| Crystal | Space group | Case | experiment | Theory | Cell volume per atom [Å³ per atom] |
|---|---|---|---|---|---|
| MgZn3O4 | Pmm2 | -3% biaxial strain in the (001) plane | - | BLYP | 12.5 |
| Ag1 Li2 | R3m | - | - | rev-vdW-DF2 | 17.6 |
| C3 Ge1 Pb4 | Amm2 | -2% uniaxial strain parallel to [001] | - | PET-OMat-S (machine-learned potential) | 22.5 |
| B1 Ru2 Sb1 | P2₁ | - | - | SevenNet-l3i5 (machine-learned potential) | 15.3 |
| O8 Si2 Sr2 Zr1 | P4bm | - | - | SevenNet-l3i5 (machine-learned potential) | 14.9 |
| Mo2 N3 W1 | P6̄m2 | +1% biaxial strain parallel to (112̄0) | - | PBEsol | 10.0 |
| Mg1 O3 Si1 | C2/m | - | Mg1 O3 Si1 (Pbca): volume 10.41 Å³/atom (diffraction) | MACE-MPA-0 (machine-learned potential) | 10.4 |
| orthorhombic BaTiO₃ | - | -2% biaxial strain parallel to (001) | unstrained BaTiO3 (Amm2): volume 12.87 Å³/atom (diffraction) | PBE | 13.0 |
| Hf1 Si4 Ti1 W2 | Pm | -0.5% biaxial strain parallel to (001) | - | SevenNet-0 (machine-learned potential) | 15.0 |
| O4 Ta1 V1 | Cmmm | -1% biaxial strain parallel to (100) | - | PBE | 11.1 |
| BaCaZr2O6 | P4/mmm | at 8 GPa | - | rigid-ion Morse (force field) | 13.8 |
| Cd2 S1 Se1 | P3m1 | - | - | PBE | 27.9 |
| La1 Y2 | P6̄m2 | - | - | PBE | 34.3 |
| PbGe2C | P3m1 | at 1 GPa | - | LDA | 18.3 |
| Cd3 Te4 Zn1 | P4̄3m | -2.4% uniaxial strain parallel to [110] | - | bond-order (force field) | 31.9 |
| Ba2 O6 Ti1 Zr1 | Fm3̄m | - | - | PBEsol | 13.6 |